Calculated properties

Crystal  Space group  System  Functional  Remark  Result  measured
Ba2YTaO6  I4/m  (100) surface, 5.9 Å film  DFT-HSE06  -  calculated smallest direct gap 4.697 eV  bulk Ba2YTaO6 (Fm-3m): band gap = 4.6 eV (powder, diffuse reflectance)
trigonal HgBi₂  P3̄m1  (101̄0)-oriented surface, 15.6 Å thin film  DFT-HSE06  -  work function 4.21 eV  -
orthorhombic CN  Pnnm  Cl-on-N substitution, on 1 of 16 sublattice sites  DSH  -  calculated widest gap near the Fermi level 1.975 eV; calculated gap between filled and empty levels 1.975 eV  -
tetragonal ordered Nb₂W₂.₅Mo₀.₅  P4/mmm  (1 0 1)-oriented surface, 12.5 Å thin film  DFT-HSE06  -  work function 3.60 eV  -
monoclinic ZrBrCl  P2₁/m  2D sheet, thickness 1 layer  mBEEF  -  hole mass (harmonic mean over directions) 1.013 m_e  -
hexagonal LaNi₆Si₄  P6̄m2  Bi-on-Si substitution (9-fold site), on 1 of 12 sublattice sites  DFT (LDA)  doubtful: it includes the strain energy of another functional's geometry  substitution energy 2.69 eV  -
tetragonal Mg₆AuZn  I4/mmm  -  DFT-PBEsol  -  bulk modulus 48 GPa  -
ScBiO3  Pnma  (100) surface, 5.8 Å film  r²SCAN+D3(BJ)  -  ionization energy 5.56 eV  -
monoclinic ordered In₀.₂₅Al₀.₅Ga₀.₂₅P₀.₇₅As₀.₂₅  Pm  -  DFT-r2SCAN  doubtful: two programs disagree under PBEsol  mean electron effective mass 0.33 m_e  -
triclinic VHf₄TaC₆  P1  neutral Hf vacancy defect (site 2 of 4), 36 atoms per supercell, pure elements as reference  r²SCAN+rVV10  -  formation energy 7.59 eV  -
Ca2PtAs2  C2/m  -  PET-OMat-S (machine-learned potential)  -  lowest optical phonon at the zone centre (negative if imaginary) 45.85 cm⁻¹  -
hexagonal Ti₅P₃  P6₃/mcm  -  DFT-PBEsol  -  density of states within about 0.4 eV of the Fermi level 0.847 states/eV per atom  -